Formula  Symmetry  System  Method  Remark  Result  measured
HfZrS4  P21/m  -  CHGNet 0.3.0+D3(BJ) (machine-learned potential)  -  volume 19.7 Å³/atom  -
Sn$_2$BiTaO$_6$  R$\bar{3}$  -  PBE0@PBE  -  calculated band gap 3.51 eV  -
vanadium trialuminide  I4/mmm  at the lattice parameters of TaAl$_3$  PBE  -  density of states within about 0.2 eV of the Fermi level 0.237 states/eV per atom; mean Fermi velocity 2.040 10⁵ m/s  -
Sc$_2$AgCuCl$_8$  P$\bar{4}$  +1.5% equibiaxial strain in (110)  SevenNet-l3i5 (machine-learned potential)  -  volume 30.7 Å³/atom  -
delta′-NbN  P63/mmc  -  PBE  doubtful: it includes the strain energy of another functional's geometry  energy relative to the wurtzite structure -359.5 meV/atom  -
praseodymium cuprate  I4/mmm  -  PBEsol  doubtful: the cells may be in different spin or electronic states, so their differences needn't come from the stated change  density of states within about 0.2 eV of the Fermi level 1.935 states/eV per atom; spin polarisation near the Fermi level 96.32 %  -
zinc-blende aluminum arsenide  F$\bar{4}$3m  -  GW (G0W0@PBE)  -  calculated smallest direct gap 2.970 eV  smallest direct gap = 3.0 eV (zincblende)
Nb$_2$VN$_3$  Immm  P = 4.5 GPa  PBEsol  -  longest distance from V to its first shell of neighbours 2.145 Å; change in volume -1.361 %  -
SrVAs$_2$  I4/mmm  -  TPSS  doubtful  density of states within about 0.2 eV of the Fermi level 0.623 states/eV per atom  -
ilmenite-type manganese metagermanate  -  +2.4% equibiaxial strain in (0001)  PBE  -  magnetic moment 0.00 μB/atom  -
BaWP$_2$O$_8$  C2/m  -  MACE-MPA-0 (machine-learned potential)  without LO-TO splitting  highest zone-center phonon 1102 cm-1  -
ZrWTe$_4$  Pc  -  PET-MAD-S 1.6 (machine-learned potential)  without LO-TO splitting  highest zone-center phonon 217 cm-1  -
boron subphosphide  R$\bar{3}$m  -  PBEsol  -  volume 8.7 Å³/atom  -
Hf$_3$S$_5$Te  -  sheet, biaxially strained in plane by +1.5%  PBEsol  -  electron affinity 4.93 eV  -
calcite-type FeBO3  R-3c  +0.8% uniaxial strain along [0001]  r²SCAN  not the ground state  volume 9.1 Å³/atom  unstrained FeBO3 (R-3c): volume = 8.95 Å³/atom (diffraction)
FeNbSe$_4$  P$\bar{6}$m2  +1.5% strain along [11$\bar{2}$0], no Poisson relaxation  rev-vdW-DF2  -  magnetic moment 0.24 μB/atom  -
Si$_5$C$_3$Ge$_2$  Cm  +3.6% [001] uniaxial strain  PBEsol  -  lattice constant a 12.18 Å; lattice constant b 3.094 Å; lattice constant c 8.960 Å; density 3.813 g/cm³; mean distance to the nearest neighbour 2.017 Å; shortest distance from C to its first shell of neighbours 1.854 Å  -
La$_4$TiCAs$_4$  P$\bar{6}$m2  P = 6 GPa  PBEsol  -  change in volume -9.267 %  -
wurtzite ZnO  P63mc  -  PBEsol  doubtful  mean electronic relative permittivity 5.714  electronic permittivity = 3.7
MoTiCN  Pm  -  MACE-MPA-0 (machine-learned potential)  -  bulk modulus 240 GPa  -
MnFeNi6  P4/mmm  -0.75% biaxial strain in the (001) plane  MEAM (force field)  -  volume 11.2 Å³/atom  -
Sr$_2$TiGeO$_6$  Fm$\bar{3}$m  at the lattice parameters of Sr$_2$HfGeO$_6$  PBE  -  electron effective mass 0.46 m_e  -
InBSF4  F-43m  -  PBEsol  -  volume 12.6 Å³/atom  -
ZnSnO$_2$  P4mm  -  PBE+D3(BJ)  -  volume 16.7 Å³/atom  -
SiSn  P6$_3$mc  +2% [1$\bar{1}$00] uniaxial strain  PBEsol  -  energy relative to the unstrained cell 3.230 meV/atom; uniaxial stress, positive in tension 1.914 GPa  -
Mg$_4$N  Pm$\bar{3}$m  -  SevenNet-l3i5 (machine-learned potential)  -  lowest optical phonon at the zone centre (negative if imaginary) 183.6 cm⁻¹  -
Pb$_3$ZrTi$_2$O$_9$  Pmm2  +1% equibiaxial strain in (001)  PBE  -  energy relative to the unstrained cell 0.948 meV/atom; mean in-plane stress, positive in tension 0.841 GPa  -
copper(I) vanadate  I$\bar{4}$2m  +3% strain along [100], no Poisson relaxation  PBE  doubtful: the gap is so narrow that the bands may be crossed or inverted  calculated band gap 0.10 eV  Cu3VO4 (I-42m): optical gap = 1.17 eV (roughly, at an unstated temperature, by diffuse reflectance, on a powder)
Nb2CS  P63/mmc  on the lattice of Zr2CS  LAK  doubtful  density of states within about 0.2 eV of the Fermi level 0.514 states/eV per atom  -
SnGe$_3$C$_4$  R$\bar{3}$m  -  PET-OMAD-S (machine-learned potential)  -  volume 13.3 Å³/atom  -
LaBiAl$_2$O$_6$  P4$_2$/mcm  -1% equibiaxial strain in (001)  r²SCAN+D3(BJ)  -  volume 10.5 Å³/atom  -
LiAc4HgGe2  R-3m  -  SCAN  doubtful: it includes the strain energy of another functional's geometry  formation energy -0.49 eV/atom  -